Computed values

1. BeAl2SiN4 (space group I-42m): DD-r2SCANH calculated Eg 5.71 eV
2. Ta4In2O11 (space group R-3c): HSE calculated Eg 1.59 eV
3. ordered Cs0.5Rb0.5Al3GeSb2 (space group Pm): evGW0 calculated Eg 0.69 eV
4. GaPrCsPS2 (space group Cmcm): HSE (remark: 4f levels left out) calculated Eg 2.10 eV
5. InZn2OF5 (space group P21): HSE calculated Eg 3.36 eV
6. Ru2BaH6 (space group Fd-3m): HSE calculated Eg 1.88 eV
7. Ru2Y5O12 (space group C2/m): HSE calculated Eg 2.25 eV
8. Tm15H4O15F11 (space group P3m1): HSE (remark: 4f levels left out) calculated Eg 3.87 eV
9. TbTlF4 (space group P3m1): DD-r2SCANH (remark: 4f levels left out) calculated Eg 6.68 eV
10. ThOTe (thorium oxide telluride) (space group P4/nmm): HSE calculated Eg 0.89 eV [measured: optical gap = 1.45 eV (at an unstated temperature, by optical absorption, on a single crystal)]
11. NaGeNbO5 (space group Cc): HSE calculated Eg 4.74 eV
12. Nb2Mo4O17 (space group P-1): HSE calculated Eg 2.87 eV
13. TeSeO4 (space group P21): HSE calculated Eg 4.22 eV
14. MgCd2As2 (space group P42/nmc): HSE calculated Eg 0.60 eV
15. NiGe (space group P-62m): r²SCAN calculated Eg 0.00 eV
16. Co2CaO4 (space group Cmcm): HSE calculated Eg 2.71 eV